DFT results

- lithium sodium sulfate [I-4], same cell size and shape as NaLiSeO4: PBEsol (remark: without LO-TO splitting) maximum zone-center phonon frequency (no LO-TO splitting) 1072 cm^-1
- Cs2YbCl4 [I4/mmm], (001) in-plane biaxial strain of -0.75%: HSE06 (remark: without LO-TO splitting) maximum zone-center phonon frequency (no LO-TO splitting) 240 cm^-1
- CdAl2SeTe3 [P1], +1.5% uniaxial strain along [010]: PBEsol (remark: without LO-TO splitting) maximum zone-center phonon frequency (no LO-TO splitting) 343 cm^-1
- POF [P21]: HSE06+D3(BJ) (remark: without LO-TO splitting) maximum zone-center phonon frequency (no LO-TO splitting) 971 cm^-1
- M-type lutetium tantalate: PBEsol (remark: without LO-TO splitting) maximum zone-center phonon frequency (no LO-TO splitting) 808 cm^-1
- monoclinic yttrium oxide [C2/m], +2.25% uniaxial strain parallel to [100]: PBEsol (remark: without LO-TO splitting) maximum zone-center phonon frequency (no LO-TO splitting) 597 cm^-1; vs expt.: unstrained Y2O3 (Ia-3): highest zone-centre phonon = 592 cm⁻¹ (powder, Raman)
- Sn5Si2C [P3m1], pressure: 8 GPa: HSE06 (remark: without LO-TO splitting) maximum zone-center phonon frequency (no LO-TO splitting) 753 cm^-1
- Cd2OS [P3m1], at 1 GPa: PET-MAD-S 1.6 (machine-learned potential) (remark: without LO-TO splitting) maximum zone-center phonon frequency (no LO-TO splitting) 427 cm^-1